Simulation summary

Compound & Symmetry & Case & observed & Method & Calculated least direct gap [eV] \\
\hline
BiTaO₄ (bismuth tantalate) & Pnna & r2SCAN-optimized structure & BiTaO4 (P-1): band gap = 3.06 eV (powder, UV-vis diffuse reflectance) & PBE0 & 5.23 \\
VOCl (vanadium(III) oxychloride) & Pmmn & at the r2SCAN+U+rVV10 geometry & band gap = 2.0 eV (orthorhombic layered oxyhalide (FeOCl type), optical absorption) & G0W0 from r²SCAN+U & 2.60 \\
SiI₄ (silicon tetraiodide) & Pa3̄ & - & - & r²SCAN0 & 4.92 \\
chalcopyrite copper indium telluride & - & - & band gap = 0.95 eV & revPBE+D3 & 0.21 \\
Mg3(BO3)2 & Pnnm & - & - & B3LYP & 7.85 \\
ZnSe (zinc selenide) & - & r2SCAN-optimized structure & band gap = 2.7 eV (bulk) & HSE06 with spin-orbit coupling & 2.28 \\
Al₄BaSe₇ & Pc & - & - & BEEF-vdW & 2.54 \\
CsGdZnTe3 & Cmcm & on the r2SCAN+rVV10 structure & optical gap = 2.13 eV (at an unstated temperature, by optical absorption, on a single crystal) & r²SCAN0 & 3.03 \\
Ba₃Cr₂O₈ (barium chromate(V)) & R3̄m & - & - & r²SCAN & 0.17 \\
calcite-type VBO3 & R-3c & on the r2SCAN+U structure & - & G0W0 from HSE06 & 3.66 \\
Bi₄GeTe₇ & P3̄m1 & - & band gap = 0.21 eV (electrical resistivity) & r²SCANh & 1.37 \\
half-Heusler HfNiSn & F-43m & - & - & r²SCAN0 & 2.35 \\
defect chalcopyrite cadmium indium telluride & I4̄ & - & smallest direct gap = 1.25 eV & PBE0 & 2.29 \\
VAg₂I₃O₁₁ & Pbca & - & - & PBE+U & 1.16 \\
BaV₂O₆·H₂O & P2₁2₁2₁ & r2SCAN-optimized structure & - & DD-RSH-CAM with spin-orbit coupling & 6.85 \\
sulvanite VCu₃S₄ & P4̄3m & - & - & LAK & 1.55 \\
Ba₂ZnWO₆ (barium zinc tungstate) & Fm3̄m & - & - & r²SCANh & 4.39 \\
orthorhombic zinc germanium nitride & Pna2₁ & - & band gap = 3.3 eV (approximate value) & r²SCANh & 3.13 \\
Rb₂ZrF₆ (rubidium hexafluorozirconate) & P3̄m1 & - & - & r²SCAN0 & 10.53 \\
LiV₃O₈ (lithium trivanadate) & P2₁/m & - & - & HSE06+D3 & 3.43 \\
orthorhombic calcium silicon nitride & - & - & optical gap = 4.16 eV (orthorhombic, approximate value, diffuse reflection spectrum) & HSE06 & 4.82 \\
orthorhombic iodine & - & r2SCAN+rVV10 optimized structure & band gap = 1.3 eV & r²SCANh & 1.91 \\
BaTi₅O₁₁ (barium pentatitanate) & P2₁/c & - & - & LDA & 2.69 \\
NaInTe₂O₆ & Pbca & r2SCAN-optimized structure & - & G0W0 from HSE06 & 5.49 \\
Cd2SnO4 & Pbam & on the r2SCAN structure & - & r²SCANh & 1.93 \\
Tl2TeI6 & P21/c & - & optical gap = 1.47 eV (optical) & r²SCAN+D3 & 1.85 \\
Sr5Nb4O15 & P-3c1 & - & optical gap = 4.04 eV (at an unstated temperature, from the onset of diffuse reflectance, on a powder) & PBEsol & 3.03 \\
MnBr₂ (manganese(II) bromide) & P3̄m1 & - & MnBr2 (P-3m1): band gap = 4.4 eV (film, 1 layer, 1.7 K, scanning tunnelling spectroscopy) & r²SCANh & 4.43 \\
jeppeite (K2Ti6O13) & C2/m & on the r2SCAN structure & band gap = 3.5 eV (powder) & r²SCANh & 4.25 \\
CdSb (cadmium antimonide) & Pbca & - & - & B3LYP & 0.95 \\
rock-salt lanthanum phosphide & Fm3̄m & r2SCAN+rVV10 optimized structure & - & mBJ & 0.61 \\
Ga₃CuK₂Se₆ & C2/c & r2SCAN+rVV10 optimized structure & - & PBE0 & 3.06 \\